1. C$_{11}$H$_{20}$N$_{2}$Se$_{3}$ (space group No. 1): optPBE-vdW calculated band gap 1.68 eV
2. Ga$_{4}$NAs$_{2}$Bi (space group No. 160): PET-OMat-S (machine-learned potential) bulk modulus 54 GPa
3. NbWSn$_{2}$Te$_{8}$ (space group No. 25): OFR2 density of states within about 0.4 eV of the Fermi level 0.621 states/eV per atom
4. ScMn2Ga4 (space group I4/mmm): MACE-MPA-0 (machine-learned potential) elastic constant C44 44.63 GPa, Poisson's ratio (Hill average) 0.215, longitudinal speed of sound in a polycrystal 4.814 km/s, transverse speed of sound in a polycrystal 2.901 km/s, elastic Debye temperature 383.9 K
5. Ni2Si (space group Fm-3m): hybrid DFT (HSE06) formation energy -0.39 eV per atom; vs lab value: Ni2Si (Pnma): formation enthalpy -141 kJ/mol (thermochemical value of Oelsen and Samson-Himmelstjerna)
6. Mg$_{3}$NbO$_{4}$ (space group No. 65): DFT (PBEsol) density of states within about 0.4 eV of the Fermi level 0.313 states/eV per atom, shear modulus (Hill average) 109.4 GPa, Young's modulus (Hill average) 272.2 GPa, Poisson's ratio (Hill average) 0.244, longitudinal speed of sound in a polycrystal 8.137 km/s, transverse speed of sound in a polycrystal 4.735 km/s
7. RhNi4 (space group I4/mmm): DFT (r2SCAN) (remark: without LO-TO splitting) highest zone-center phonon 284 cm⁻¹
8. CaB$_{6}$ (space group No. 221): DFT (PBEsol) longitudinal speed of sound in a polycrystal 10.33 km/s, transverse speed of sound in a polycrystal 5.819 km/s, elastic Debye temperature 893.4 K; vs lab value: Debye temperature 700 K (diffraction, x-ray)
9. Pb3Ni2O5 (space group Cmmm): DFT (r2SCAN) volume 14.6 Å³ per atom
10. Ba3ScCo2O9 (space group P-3m1): DFT (r2SCAN) magnetic moment 0.46 μB per atom
11. TaAl$_{2}$ (space group No. 70): PET-OMat-S (machine-learned potential) formation energy -0.12 eV per atom
12. Pt$_{5}$SnSb (space group No. 123): DFT (r2SCAN) density of states within about 0.2 eV of the Fermi level 0.404 states/eV per atom